{"compound": "Ti2ZnN", "space_group": "P63/mmc", "method": "MACE-MPA-0 (machine-learned potential)", "lowest optical phonon at the zone centre (negative if imaginary) [cm⁻¹]": 70.87}
{"compound": "NaSr2InI2Br4", "space_group": "P1", "system": "at 1 GPa", "method": "DFT (PBEsol)", "remark": "without LO-TO splitting", "highest zone-center phonon frequency [cm⁻¹]": 163}
{"compound": "Ta3Rh", "space_group": "Pm-3n", "method": "DFT-LDA", "volume [Å³ per atom]": 16.3}
{"compound": "Ca8SnGeP2", "space_group": "I4/mmm", "system": "at 1 GPa", "method": "DFT-LDA", "remark": "without LO-TO splitting", "highest zone-center phonon frequency [cm⁻¹]": 234}
{"compound": "Hg3Se2Te", "space_group": "Imm2", "method": "Stillinger-Weber (force field)", "bulk modulus [GPa]": 48}
{"compound": "Zn3Hg3Se2S4", "space_group": "Cm", "method": "DFT (PBEsol)", "formation energy [eV per atom]": -0.46}
{"compound": "Ca2AuSb", "space_group": "Fm-3m", "method": "PBE0", "calculated smallest direct gap [eV]": 1.194}
{"compound": "RhSn2", "space_group": "I4/mcm", "method": "HISS", "volume [Å³ per atom]": 19.1, "experiment": "volume 19.37 Å³/atom (diffraction)"}
{"compound": "GePb2Te3", "space_group": "P-3m1", "method": "optB88-vdW", "remark": "doubtful", "hole mass (harmonic mean over directions) [m_e]": 0.125}
{"compound": "Y2Pt3CuAl2", "space_group": "P3m1", "method": "PET-OMat-S (machine-learned potential)", "bulk modulus [GPa]": 112}
{"compound": "Sc3RhAl3Si2", "space_group": "P-62m", "method": "DFT (r2SCAN)", "resistivity at 300 K [μΩ cm]": 41.0}
{"compound": "Ga5As2Sb3", "space_group": "R3m", "method": "HISS", "volume [Å³ per atom]": 25.9}
{"compound": "MgPb5", "space_group": "P-62m", "method": "DFT (PBEsol)", "volume [Å³ per atom]": 28.7}
{"compound": "Mn5Si", "space_group": "Cmmm", "system": "at 8 GPa", "method": "DFT (PBEsol)", "lowest optical phonon at the zone centre (negative if imaginary) [cm⁻¹]": 142.9}
{"compound": "RbPBr6", "space_group": "C2/m", "system": "+1.5% biaxial strain in the (001) plane", "method": "DFT (r2SCAN)", "lowest optical phonon at the zone centre (negative if imaginary) [cm⁻¹]": 25.80}
{"compound": "InAlSb2", "space_group": "P-4m2", "system": "+1% biaxial strain in the (001) plane", "method": "TPSSh", "calculated band gap [eV]": 1.12}
{"compound": "Rb4HCl3", "space_group": "Cmmm", "method": "DFT (PBEsol)", "calculated band gap [eV]": 3.60}
{"compound": "Cu3Ir4Pb2", "space_group": "P-3m1", "method": "DFT (PBEsol)", "remark": "without LO-TO splitting", "highest zone-center phonon frequency [cm⁻¹]": 207}
{"compound": "FeCoAl2", "space_group": "Fm-3m", "system": "at 5 GPa", "method": "HSE12", "density of states within about 0.2 eV of the Fermi level [states/eV per atom]": 0.220, "mean Fermi velocity [10⁵ m/s]": 8.598}
{"compound": "Mg2CdZnO4", "space_group": "R-3m", "system": "at 10 GPa", "method": "PET-OMat-S (machine-learned potential)", "volume [Å³ per atom]": 10.1}
{"compound": "V3Mo3Sn2", "space_group": "R32", "method": "TM", "volume [Å³ per atom]": 15.6}
{"compound": "V3Mo2", "space_group": "Fmmm", "method": "PET-OMat-S (machine-learned potential)", "highest zone-centre vibration of the computed cell [cm⁻¹]": 279.9}
{"compound": "strontium hexafluorogermanate", "space_group": "Fm-3m", "method": "DFT (PBEsol)", "mean electronic relative permittivity": 1.876, "long-wavelength refractive index (mean over directions)": 1.370, "birefringence (extraordinary less ordinary index)": 0.000, "lowest optical phonon at the zone centre (negative if imaginary) [cm⁻¹]": -30.29}
{"compound": "Ga3AlBP5", "space_group": "R3m", "system": "-0.75% uniaxial strain along [11-20]", "method": "PET-MAD-S 1.6+D3(BJ) (machine-learned potential)", "lowest optical phonon at the zone centre (negative if imaginary) [cm⁻¹]": 64.64}
{"compound": "sodium tetraselenophosphate", "space_group": "Pmn21", "method": "vdW-DF3-opt1", "remark": "doubtful: it includes the strain energy of another functional's geometry", "formation energy [eV per atom]": -0.67}
{"compound": "NbW3", "space_group": "P42/mmc", "method": "hybrid DFT (HSE06)", "calculated band gap [eV]": 0.00}
{"compound": "V2PtSi2", "space_group": "Immm", "method": "DFT (r2SCAN)", "lowest optical phonon at the zone centre (negative if imaginary) [cm⁻¹]": 101.1}
{"compound": "VIrSn", "space_group": "F-43m", "method": "PBEsol+DMFT", "largest lasting moment of a d shell in the paramagnet [μB]": 0.073, "largest instantaneous moment of a d shell [μB]": 1.891}
{"compound": "MgIn2O4", "space_group": "R3m", "method": "DFT (PBEsol)", "remark": "without LO-TO splitting", "highest zone-center phonon frequency [cm⁻¹]": 630}
{"compound": "BaCdAu2Zn", "space_group": "F222", "method": "DFT (r2SCAN)", "density of states within about 0.4 eV of the Fermi level [states/eV per atom]": 0.429, "highest zone-centre vibration of the computed cell [cm⁻¹]": 139.2}
{"compound": "In5AlSb6", "space_group": "P-4m2", "method": "DFT (r2SCAN)", "remark": "without LO-TO splitting", "highest zone-center phonon frequency [cm⁻¹]": 305}
{"compound": "CuPS3", "space_group": "P42/mnm", "system": "at 4 GPa", "method": "MACE-MPA-0 (machine-learned potential)", "volume [Å³ per atom]": 19.0}